Formula	Symmetry	Case	Method	Remark	Result	experiment
TaNi2TeSe	Pnma	-	r2SCAN+rVV10	-	net moment 0.00 μB per atom	-
B$_{4}$Mn$_{2}$V	Immm	(001) surface plane	r2SCAN	-	work function 3.48 eV	-
Fe$_{9}$Nb$_{2}$Zr	R$\bar{3}$m	(11$\bar{2}$6) surface plane	r2SCAN	-	work function 4.20 eV	-
SrY$_{2}$O$_{4}$ (strontium yttrate)	Pnma	-	a search for surface states (r2SCAN)	-	calculated reach of empty surface states into the gap 0.47 eV; calculated reach of filled surface states into the gap 0.22 eV; calculated part of the gap that surface states fill 0.69 eV	-
monoclinic tungstia	P2$_{1}$/c	Nb dopant on a W site	r2SCAN, against HSE06's band edges	-	defect's donor level, below the conduction-band bottom 1.88 eV; defect's deepest level, from the nearer band edge 1.02 eV; dopant acceptor level above the valence-band top 1.02 eV	-
Zn2GeTe4	I-42m	-	HSE06+D3	-	net moment 0.00 μB per atom	-
BeN$_{4}$Si$_{2}$Zn	I$\bar{4}$	-	an optimally tuned hybrid (PBE-based, with a spin-orbit correction)	-	calculated excess of the least direct gap over the band gap, by the optimally tuned hybrid 0.17 eV	-
franklinite (zinc iron oxide)	-	-	r2SCAN+U	-	shear modulus 75 GPa; Young's modulus 198 GPa	shear modulus 62.5 GPa (single crystal, Hill average of ultrasonic elastic constants of Watanabe et al.)
GdNi$_{2}$Sn	P6$_{3}$/mmc	-	r2SCAN	-	volume 17.9 Å³ per atom	-
B$_{36}$SbSc$_{17}$	R$\bar{3}$m	-	r2SCAN	-	calculated band gap 0.00 eV	-
ordered MgSn$_{0.5}$Si$_{0.5}$As$_{2}$	I$\bar{4}$	-	r2SCAN+rVV10	-	volume 25.2 Å³ per atom	-
Ba3Ho2O6	I4/mmm	-	r2SCAN	-	density 6.84 g/cm³; energy above competing phases 43 meV/atom	-
AsLaO$_{3}$	P2$_{1}$/m	-	HSE06	-	calculated least direct gap 3.97 eV; density 6.16 g/cm³; energy above competing phases 13 meV/atom	-
monoclinic lanthanum orthotantalate	P2$_{1}$/c	-	DD-r2SCANH with spin-orbit coupling	-	excess of the least direct gap over the band gap by DD-r2SCANH 0.11 eV	-
AuN4Ti5	P6_3/mmc, no. 194	-	r2SCAN	-	energy of formation -1.65 eV per atom	-
InLi$_{2}$Mg	Fm$\bar{3}$m	-	r2SCAN	-	net moment 0.00 μB per atom	-
AgPPtS$_{2}$	P2$_{1}$/c	-	r2SCAN	no self-trapped carrier was found	hole self-trapping energy 0.00 eV	-
B$_{3}$Ba$_{3}$O$_{9}$Sc	R$\bar{3}$	start: r²SCAN	G0W0@r2SCAN	-	least direct gap by G0W0 from r2SCAN 7.61 eV; excess of the least direct gap over the band gap by G0W0 from r2SCAN 0.06 eV	-
SnTe$_{2}$Y$_{3}$	C2/c	-	r2SCAN	-	net moment 0.00 μB per atom	-
RuBe3Cd4Sn8P16	I-4	-	r2SCAN	-	energy of formation -0.17 eV per atom	-
Nb$_{7}$Ni$_{6}$ μ phase	-	(10$\bar{1}$1) surface plane, spin-paired calculation	PBEsol	-	surface energy 2.71 J/m²	-
Li2Ba5W3O15	P63mc	-	r2SCAN	-	energy of formation -2.86 eV per atom	-
ordered CuAlTe$_{0.5}$Se$_{1.5}$	C2	-	r2SCAN	-	calculated band gap 1.37 eV	-
L10 PdZn	P4/mmm	(101) surface plane	r2SCAN+rVV10	-	work function 4.82 eV	-